Simulation summary

When LiLuO<sub>2</sub> (Pnma) is calculated with DFT-r2SCAN, the r2SCAN-calculated ε<sub>inf</sub> is 3.60.
When vanadium(IV) oxide (VO<sub>2</sub>) (Pbca) is calculated with r²SCAN+U, the shear modulus μ is 96 GPa and the E is 252 GPa.
We ran DFT-r2SCAN on Ba<sub>3</sub>Y<sub>2</sub>P<sub>4</sub> (R-3) and found that its formation energy from the elements is -1.37 eV per atom.
We ran DFT-HSE06 on BaP<sub>3</sub> (C2/m) and found that its theoretical energy gap is 1.18 eV.
We ran PET-MAD, harmonic, on a structure that the potential relaxed and DFT didn't on niobium monoselenide (NbSe) (Pmc2<sub>1</sub>) and found that its frequency of the softest zone-centre optic mode with a machine-learning interatomic potential (negative when imaginary) is 83 1/cm, its highest Γ-point phonon frequency without LO-TO splitting (machine-learning potential) is 280 1/cm, its phonon ω<sub>min</sub> over cell-doubling q (ML potential, < 0 if imaginary) is 6 1/cm, its imaginary soft-mode frequency from an ML potential (most negative value, 0 if none) is 0 1/cm, its highest phonon frequency from a machine-learned interatomic potential is 280 1/cm and its mean phonon frequency ⟨ω⟩ (MLIP) is 171 1/cm.
We ran DFT-r2SCAN on In4WO5 (P-1) (remark: the magnetic order is undecided) and found that its magnetization M is 0.02 μB per atom.
When BiCuInSe4 (R-3m) is calculated with r²SCAN+rVV10, the ρ<sub>calc</sub> is 6.69 g/cm³, the cohesive energy of the solid is 3.31 eV per atom and the N(E<sub>F</sub>) is 0.187 per eV per atom.
We ran r²SCAN, harmonic on perovskite barium zirconium trisulfide (Pnma) (element: Ba) and found that its minimum optical phonon frequency at q = 0 (r2SCAN, imaginary given as negative) is 50 1/cm, its frequency of the top phonon branch at Γ at the r2SCAN level, ignoring LO-TO splitting is 369 1/cm, its lowest cell-doubling phonon frequency (r2SCAN, negative if imaginary) is 29 1/cm, its largest imaginary phonon frequency (r2SCAN, given as negative, 0 if none) is 0 1/cm, its highest phonon frequency calculated with r2SCAN is 377 1/cm and its r²SCAN mean phonon frequency is 184 1/cm.
We ran DFT-r2SCAN on BaGa<sub>5</sub>Si<sub>3</sub> (P4mm) and found that its ρ<sub>calc</sub> is 4.70 g/cm³, its E<sub>compound</sub> − E<sub>competing</sub> phases is 163 meV/atom, its cohesive energy of the solid is 3.48 eV per atom and its N(E<sub>F</sub>) is 0.25 per eV per atom.
We ran DFT-HSE06 on LiSi3BO8 (P1) and found that its theoretical energy gap is 7.70 eV.
We ran r²SCAN+rVV10 on MgAuInSe2 (Pccm) and found that its magnetization M is 0.00 μB per atom.
We ran DFT-r2SCAN on Nb<sub>5</sub>N<sub>4</sub> (P31m) and found that its ρ<sub>calc</sub> is 8.17 g/cm³, its E<sub>compound</sub> − E<sub>competing</sub> phases is 45 meV/atom, its cohesive energy of the solid is 6.90 eV per atom and its N(E<sub>F</sub>) is 0.19 per eV per atom.
When BeMnO<sub>2</sub> (Pna2<sub>1</sub>) (transition: Néel) is calculated with r²SCAN+U fit to orders, Monte Carlo, the Néel temperature from energy mapping is 342 K.
We ran DFT-r2SCAN on Mo<sub>2</sub>Re<sub>2</sub>H<sub>3</sub> (P-3m1) and found that its average volume per atom is 9.4 Å3/atom.
When Fe2Ga2Ge3 (I4/mmm) is calculated with DFT-r2SCAN, the average volume per atom is 15.1 Å3/atom.
We ran DFT-r2SCAN on orthorhombic gadolinium nickelate and found that its average volume per atom is 10.7 Å3/atom.
When BeCN<sub>2</sub> (R-3m) is calculated with DFT-r2SCAN, the compression modulus is 152 GPa.
We ran DFT-r2SCAN on Nb<sub>7</sub>Ge (C2/m) and found that its average volume per atom is 17.6 Å3/atom.
When ZrMnP2S (Cmmm) is calculated with r²SCAN+rVV10, the largest local moment is 2.57 μ_B, the net magnetization is 0.00 T, the magnitude of the spin polarization at the Fermi level is 0.00 % and the FM stabilisation energy against the most favourable competing order is -6 meV per magnetic atom.
We ran DFT-r2SCAN on IrAlSi (Pnma) and found that its ρ<sub>calc</sub> is 8.68 g/cm³, its E<sub>compound</sub> − E<sub>competing</sub> phases is 227 meV/atom, its cohesive energy of the solid is 5.69 eV per atom and its N(E<sub>F</sub>) is 0.35 per eV per atom.
When Ba<sub>3</sub>Mo<sub>2</sub>O<sub>5</sub>Cl<sub>2</sub> (I4/mmm) is calculated with DFT-HSE06, the average volume per atom is 17.8 Å3/atom.
We ran DFT-r2SCAN on PuCuHg (P6<sub>3</sub>/mmc) and found that its largest local moment is 5.15 μ_B, its net magnetization is 0.00 T, its magnitude of the spin polarization at the Fermi level is 0.00 % and its FM stabilisation energy against the most favourable competing order is -25 meV per magnetic atom.
When trititanium pentaoxide (Ti<sub>3</sub>O<sub>5</sub>) (C2/c) is calculated with DFT-HSE06, the theoretical smallest direct gap is 1.93 eV, the ρ<sub>calc</sub> is 3.61 g/cm³ and the E<sub>compound</sub> − E<sub>competing</sub> phases is 89 meV/atom. As measured, it has a density of 4.35 g/cm³ (γ, monoclinic, X-ray density). As measured, Ti3O5 (C2/m) has a band gap of 0.3 eV (single crystal, 295 K, onset of optical conductivity from polarized reflectivity).
When Au<sub>2</sub>RuO<sub>5</sub> (P2<sub>1</sub>/c) is calculated with DFT-r2SCAN, the average volume per atom is 12.2 Å3/atom.